- Mn2SbN3 in Cmc21: r2SCAN calculated least direct gap 0.47 eV
- cubic antiperovskite SnBa₃O: PBE net magnetic moment 0.0 μB/atom
- monoclinic Cr₅SBr₈ in #12: r2SCAN formation energy -1.0 eV/atom
- orthorhombic IrSrLi in #62: r2SCAN formation energy 0.0 eV/atom
- Na3Nb3O6(BO3)2 in P31m: r2SCAN formation energy -2.7 eV/atom
- orthorhombic NiRb₂Sb₂ in #63: HSE06 calculated least direct gap 1.46 eV
- Ho2(BF4)3F3 in P63/mmc: HSE06 volume 20 Å³/atom
- hexagonal AuLi₂As in #194: r2SCAN net magnetic moment 0.0 μB/atom
- monoclinic ZrCu₃F₁₃ in #8: r2SCAN net magnetic moment 0.0 μB/atom
- rhombohedral Fe₃Nd₄O₁₂ in #148: r2SCAN+U (remark: 4f levels left out) calculated band gap 0.0 eV
- tetragonal HgBaAsF in #129: r2SCAN formation energy -1.9 eV/atom
- monoclinic OsRuTe₄ in #10: mBJ calculated excess of the least direct gap over the band gap in mBJ 0.43 eV
- RbFeSiO4 in Pna21: r2SCAN+U lead of parallel spins over the best other order -11 meV per magnetic atom
- rhombohedral Nb₃TiO₆ in #148: r2SCAN calculated band gap 0.7 eV
- cubic Ni₁₆Mn₆As₇ in #225: r2SCAN volume 12 Å³/atom; vs observed: volume = 12.77 Å³/atom (diffraction)
- orthorhombic MnLuB₄ in #65: r2SCAN density 8.19 g/cm³, energy above competing phases -92 meV/atom, cohesive energy 6.08 eV/atom, states at Fermi level 0.28 per eV per atom
- tetragonal Ti₃La₂Na₂O₁₀ in #139: r2SCAN net magnetic moment 0.0 μB/atom
- tetragonal gadolinium nickel borocarbide in #139: r2SCAN bulk modulus 190 GPa
- triclinic CrNi₂LiO₄ in #2: r2SCAN+U largest atomic moment 2.53 μB
- tetragonal Be₄Ni₂Co₃P in #129: r2SCAN volume 9 Å³/atom
- rhombohedral V₅MgO₆ in #166: r2SCAN+U largest atomic moment 2.15 μB, magnetisation 0.00 T, lead of parallel spins over the best other order -449 meV per magnetic atom
- monoclinic W₉O₂₄Cl₅ in #3: r2SCAN volume 22 Å³/atom
- orthorhombic SiSO₅ in #62: a learned potential, on a structure that the potential relaxed and DFT didn't volume by a learned potential, on a structure that it relaxed and DFT didn't 9.71 Å³ per atom, formation energy by a learned potential, on a structure that it relaxed and DFT didn't -2.015 eV per atom, energy above rivals by a learned potential, on a structure that it relaxed and DFT didn't 58 meV per atom
- monoclinic Sc₃CNF₂ in #11: r2SCAN+rVV10 shear modulus 78 GPa, Young's modulus 185 GPa